## SnLu$_{2}$Se (space group R-3m, no. 166)
HSE results
remark: doubtful: it includes the strain energy of another functional's geometry
energy of formation: -1.22 eV per atom

## InPCl6 (space group P312)
BEEF-vdW results
energy of formation: -0.86 eV per atom

## Co$_{4}$Ru$_{3}$Ni (space group C222, no. 21)
GGA-PBEsol results
longitudinal speed of sound in a polycrystal: 6.642 km/s
transverse speed of sound in a polycrystal: 3.772 km/s
elastic Debye temperature: 554.1 K

## CdCaH$_{2}$O$_{2}$F$_{2}$ (space group Pm, no. 6)
r²SCAN results
highest zone-centre vibration of the computed cell: 3606 cm⁻¹
energy of mixing from CaHOF and CdHOF in the Pmn21 structure: -0.166 meV/atom

## BaSrO$_{2}$ (space group I4$_{1}$/amd, no. 141)
r²SCAN results
remark: without LO-TO splitting
top optical phonon: 298 cm⁻¹

## InCuIrZr (space group F-43m, no. 216)
rSCAN results
volume: 16.9 Å³ per atom

## BiIn (space group P4/nmm, no. 129)
GGA-PBEsol results
lattice constant a: 4.897 Å
lattice constant c: 4.871 Å
density: 9.207 g/cm³
mean distance to the nearest neighbour: 3.131 Å
experiment: a = 5.015, c = 4.781 Å

## RbCsSe$_{2}$ (space group Pmc2$_{1}$, no. 26)
r²SCAN results
density: 4.283 g/cm³
mean distance to the nearest neighbour: 2.970 Å
lattice constant a: 4.631 Å
lattice constant b: 5.872 Å
lattice constant c: 10.73 Å
mean distance from the Se site to its first shell of neighbours: 2.422 Å

## ZnNiY$_{2}$ (space group Amm2, no. 38)
GGA-PBEsol results
transverse speed of sound in a polycrystal: 1.706 km/s
elastic Debye temperature: 208.2 K

## K$_{2}$SrSiS$_{3}$Se (space group P1, no. 1)
r²SCAN results
lowest optical phonon at the zone centre (negative if imaginary): 66.66 cm⁻¹
mean electronic relative permittivity: 3.950
long-wavelength refractive index (mean over directions): 1.987

## In$_{3}$Hg$_{3}$As$_{2}$PSe$_{3}$ (space group Cm, no. 8), (010) biaxial strain, ε = +3%
HSE results
volume: 29.5 Å³ per atom

## NaAsTi$_{2}$O$_{6}$ (space group C2/m, no. 12)
r²SCAN results
hole mass (harmonic mean over directions): 1.382 m_e

## Ir$_{2}$Si$_{3}$Ge (space group Pm, no. 6)
PET-OMat-S (machine-learned potential) results
volume: 16.1 Å³ per atom

## RbP$_{3}$ (space group I4/mcm, no. 140)
GGA-PBEsol results
theoretical band gap: 0.96 eV

## Co$_{2}$FeVTa$_{2}$ (space group C2/m, no. 12)
r²SCAN results
remark: without LO-TO splitting
top optical phonon: 341 cm⁻¹

## Ga$_{2}$InN$_{2}$As (space group P3m1, no. 156)
HISS results
volume: 15.8 Å³ per atom

## L12 TiPd3 (space group Pm-3m), +3% uniaxial strain along [111]
GGA-PBEsol results
energy relative to the unstrained cell: 12.07 meV/atom
uniaxial stress, positive in tension: 8.747 GPa

## CaBa$_{2}$GeTe$_{4}$ (space group P2/m, no. 10), at the lattice parameters of Ba$_{2}$CaSnTe$_{4}$
ωB97X results
theoretical smallest direct gap: 6.535 eV

## SnCdO$_{3}$ (space group P2$_{1}$/m, no. 11)
HSE12 results
theoretical band gap: 2.91 eV
experiment: SnCdO3 (Pnma): optical gap 3.0 eV (at an unstated temperature)

## RuNiAgAl2 (space group I4mm), +1.5% biaxial strain in the (001) plane
r²SCAN results
lattice constant a: 3.030 Å
lattice constant c: 15.01 Å
density: 7.753 g/cm³
mean distance to the nearest neighbour: 2.556 Å
shortest distance from Ru to its first shell of neighbours: 2.528 Å
longest distance from Ru to its first shell of neighbours: 3.066 Å

## TaRu5Si4 (space group P4/mmm), -1.5% biaxial strain in the (110) plane
GGA-PBEsol results
remark: without LO-TO splitting
top optical phonon: 475 cm⁻¹

## EuOF (space group R-3m, no. 166)
PBEsol+SOC results
net moment: 1.99 μB per atom

## In$_{3}$ZnSr$_{2}$ (space group Cm, no. 8), at the lattice parameters of Sr$_{2}$MgIn$_{3}$
r²SCAN results
mean distance to the nearest neighbour: 3.094 Å
mean distance from the Zn site to its 4 nearest neighbours: 2.920 Å

## BaMoPO6 (space group P312)
r²SCAN results
remark: not the ground state
lowest optical phonon at the zone centre (negative if imaginary): 94.37 cm⁻¹

## Ga2Al5As4Sb3 (space group R3m)
GGA-PBEsol results
bulk modulus: 61 GPa

## LaAgOSe (space group P4/nmm), -2% uniaxial strain along [001]
r²SCAN results
lowest optical phonon at the zone centre (negative if imaginary): 44.80 cm⁻¹
mean electronic relative permittivity: 6.763
long-wavelength refractive index (mean over directions): 2.600

## AlIn$_{2}$PSb$_{2}$ (space group P1, no. 1)
PET-OMat-S (machine-learned potential) results
volume: 30.6 Å³ per atom

## ZnAg$_{3}$CuHf (space group R3m, no. 160)
HSE results
theoretical band gap: 0.00 eV

## CsCl-type MnNi, [110] axis strained uniaxially by -1.6%
r²SCAN+SOC results
density of states within about 0.2 eV of the Fermi level: 0.480 states/eV per atom
largest spin moment on one atom: 3.832 μB
largest orbital moment on one atom, in size: 0.048 μB

## Ru$_{2}$Re (space group P6$_{3}$/mmc, no. 194)
GGA-PBEsol results
bulk modulus: 361 GPa

## PbGe9Si2 (space group P3m1)
GGA-PBEsol results
lowest optical phonon at the zone centre (negative if imaginary): 25.53 cm⁻¹

## CsAgSeF6 (space group P312)
r²SCAN results
remark: without LO-TO splitting
top optical phonon: 517 cm⁻¹